At the r2SCAN level, rhombohedral PbCsF3 (remark: without LO-TO splitting) shows an ω_max(Γ) of 410 cm^-1. At the r2SCAN level, AlNdO3 perovskite (R-3c) (remark: without LO-TO splitting) shows an ω_max(Γ) of 774 cm^-1. At the r2SCAN level, AlNaCs2Sb2 (Ibam) (remark: without LO-TO splitting) shows an ω_max(Γ) of 280 cm^-1. According to PBEsol, ZrCaF6 (P42/m) (remark: without LO-TO splitting) has an ω_max(Γ) of 589 cm^-1. In experiments on ZrCaF6 (Fm-3m), the highest zone-centre phonon is 637 cm⁻¹ (powder, 295 K, micro-Raman). According to r2SCAN+rVV10, MgHfF6 (R-3) (remark: without LO-TO splitting) has an ω_max(Γ) of 644 cm^-1. At the PBEsol level, BaLuBiS4 (Pnma) (remark: without LO-TO splitting) shows an ω_max(Γ) of 313 cm^-1. According to r2SCAN+rVV10, In2MgSe4 (Imma) (remark: without LO-TO splitting) has an ω_max(Γ) of 298 cm^-1. According to r2SCAN, CuNa5O2S (P4/mmm) (remark: without LO-TO splitting) has an ω_max(Γ) of 663 cm^-1. At the r2SCAN+rVV10 level, BiOI (Pnma) (remark: without LO-TO splitting) shows an ω_max(Γ) of 497 cm^-1. At the r2SCAN level, MoV2O8 (Cm) (remark: without LO-TO splitting) shows an ω_max(Γ) of 1008 cm^-1. At the r2SCAN level, Nb2O5 (I-4) (remark: without LO-TO splitting) shows an ω_max(Γ) of 989 cm^-1. In experiments on Nb2O5 (H, P2/m), the highest zone-centre phonon is 995 cm⁻¹ (298 K). At the r2SCAN level, Cr3Sc2O12 (P213) (remark: without LO-TO splitting) shows an ω_max(Γ) of 1053 cm^-1. At the r2SCAN level, TaLiNa2S4 (I-42m) (remark: without LO-TO splitting) shows an ω_max(Γ) of 433 cm^-1. According to r2SCAN, LiAlO2 (I41/amd) (remark: without LO-TO splitting) has an ω_max(Γ) of 654 cm^-1. At the r2SCAN+rVV10 level, RbSbTe2 (Fd-3m) (remark: without LO-TO splitting) shows an ω_max(Γ) of 135 cm^-1. At the HSE06 level, Ta2Pt2GaAl (P-4m2) (remark: without LO-TO splitting) shows an ω_max(Γ) of 321 cm^-1.